{"compound": "ThFe4Al8", "space_group": "I4/mmm, No. 139", "method": "AM05", "density of states within about 0.4 eV of the Fermi level [states/eV per atom]": 0.603, "spin polarisation near the Fermi level [%]": -28.02, "largest spin moment on one atom [μB]": 1.373, "expt.": "ordered moment 1 μB (powder, for Fe, 1.5 K, neutron diffraction)"}
{"compound": "Cu2SnO4", "space_group": "Fd-3m, No. 227", "method": "GGA-PBEsol", "density of states within about 0.4 eV of the Fermi level [states/eV per atom]": 0.589, "spin polarisation near the Fermi level [%]": -68.21, "largest spin moment on one atom [μB]": 0.606}
{"compound": "V2TaMoS8", "space_group": "P-6m2, No. 187", "system": "+0.75% isotropic strain within the (0001) plane", "method": "PBE+D3(BJ)", "density of states within about 0.4 eV of the Fermi level [states/eV per atom]": 0.400, "spin polarisation near the Fermi level [%]": -20.48, "largest spin moment on one atom [μB]": 0.797, "energy relative to the unstrained cell [meV/atom]": 1.361, "mean in-plane stress, positive in tension [GPa]": 1.819}
{"compound": "CoPd", "space_group": "Fd-3m, No. 227", "method": "GGA-PBE", "density of states within about 0.4 eV of the Fermi level [states/eV per atom]": 1.238, "spin polarisation near the Fermi level [%]": -72.25, "largest spin moment on one atom [μB]": 1.901, "energy relative to the R-3m order [meV/atom]": 2.321, "expt.": "CoPd (alloy, Fm-3m): ordered moment 2 μB (for Co, neutron diffuse scattering)"}